DFT results

| Formula | Symmetry | lab value | Theory | Volume per atom [A^3/atom] |
|---|---|---|---|---|
| cubic silver niobium oxide | Fd-3m | AgNbO3 (Pbcm): volume = 12.15 Å³/atom (292 K, diffraction) | DFT-PBEsol | 14.3 |
| CdPbS2 | P-4m2 | - | DFT (r2SCAN) | 30.1 |